monoclinic Pt$_{7}$Ag$_{5}$ (P2/m, #10) / HSE03 / density of states N(E) averaged over approximately E$_{F}$ ± 0.4 eV: 0.634 states/eV per atom
IrAgCu2Al4 (P3m1), neutral Ag vacancy, 32-atom cell, from the pure elements / MACE-MPA-0 (machine-learned potential) / E$_{form}$: 0.1 eV
ScZrIn, slab model of the (100) surface, about 8 Å thick / TASK / work function: 2.4 eV
tetragonal MgYPd$_{2}$ (P4/mmm, #123) / PET-OMat-S (machine-learned potential) (remark: without LO-TO splitting) / highest optical phonon frequency at Γ: 260 cm⁻¹
monoclinic La$_{2}$AgGa$_{10}$ (C2/m, #12), neutral gallium vacancy (site 3 of 4), 26-atom cell / PBEsol+D3(BJ) / density of states N(E) averaged over approximately E$_{F}$ ± 0.4 eV: 0.342 states/eV per atom
rhombohedral Ti$_{6}$V$_{7}$ (R-3m, #166) / GGA-PBEsol / density of states N(E) averaged over approximately E$_{F}$ ± 0.4 eV: 1.801 states/eV per atom
cubic TiAl$_{3}$(111) surface, 4.6 Å film / BLYP / work function: 3.9 eV
La2AuP2O (C2/m), (110) surface, 8.0 Å film / r2SCAN+D3(BJ) / electron affinity χ: 2.5 eV
TlSe-type KInS2 (I4/mcm) / r2SCAN+SOC / direction-averaged hole mass m$_{h}$ (harmonic mean): 1.058 m0
monoclinic CoAsO$_{4}$ (C2/m, #12), atomically thin sheet, 1 layer / HSE06+D3 / electron affinity χ: 5.2 eV
MgCdSSe (P3m1), Sb substituting for S (next to 3 Cd and 1 Mg), 1 in 8 / GGA-PBEsol / substitution energy E$_{sub}$: 2.8 eV
BaCaC2O6 (P21/m) / HSE / atomic volume: 14 Å³ per atom [observed: volume 13.32 Å³/atom (diffraction)]
tetragonal CdHg$_{2}$Zn$_{2}$Se$_{5}$(100) surface (I-4m2, #119), 6.3 Å film / GGA-PBEsol / γ$_{surf}$: 0.3 J/m²
tetragonal PtPd$_{2}$Tl (P4/mmm, #123) / SOGGA / density of states N(E) averaged over approximately E$_{F}$ ± 0.4 eV: 0.813 states/eV per atom
kesterite Cu$_{2}$ZnSnSe$_{4}$, germanium on the tin site, 1 in 4 / r2SCANh (remark: doubtful) / calculated largest spacing between adjacent energy levels near the Fermi level: 0.692 eV [observed: undoped Cu2ZnSnSe4 (kesterite, I-4): band gap 1.0 eV (approximate value)]
monoclinic In$_{2}$Pd$_{4}$SnSbBi$_{2}$ (Cm, #8) / r²SCAN / E$_{form}$: -0.4 eV atom⁻¹